First-principles data

[r2SCAN+rVV10] HgGaBr (P3m1, no. 156): mean atomic volume = 28.5 Å³/atom
[r²SCAN] NbCo5 (P-62m, no. 189) (remark: doubtful): mean atomic volume = 11.7 Å³/atom
[PET-OMat-S (machine-learned potential)] ordered In0.8Al0.2P0.2As0.8 (R3m, no. 160), [11-20] axis strained uniaxially by -3%: mean atomic volume = 27.3 Å³/atom
[DFT-LDA] CdSnTe2 (R-3m, no. 166): mean atomic volume = 28.4 Å³/atom
[SG4] Na2Li2CaP2 (R-3m): mean atomic volume = 19.2 Å³/atom
[GGA-PBEsol] ordered In0.5Ga0.5 (Fd-3m, no. 227): mean atomic volume = 22.1 Å³/atom
[GGA-PBEsol] VCrRu2 (P4/mmm, no. 123): mean atomic volume = 13.0 Å³/atom
[r²SCAN] BP (R-3m): mean atomic volume = 11.7 Å³/atom [experiment: BP (F-43m): volume = 11.77 Å³/atom (diffraction)]
[r²SCAN] VWGe (P-62m, no. 189): mean atomic volume = 14.7 Å³/atom
[DFT-LDA] MgSnO2 (I4mm, no. 107), +1% (100) biaxial strain: mean atomic volume = 16.6 Å³/atom
[r²SCAN] MgInGa4S8 (F-43m, no. 216): mean atomic volume = 20.1 Å³/atom
[mBEEF] pyrite-type IrO2: mean atomic volume = 9.6 Å³/atom [experiment: IrO2 (P42/mnm): volume = 10.68 Å³/atom (diffraction)]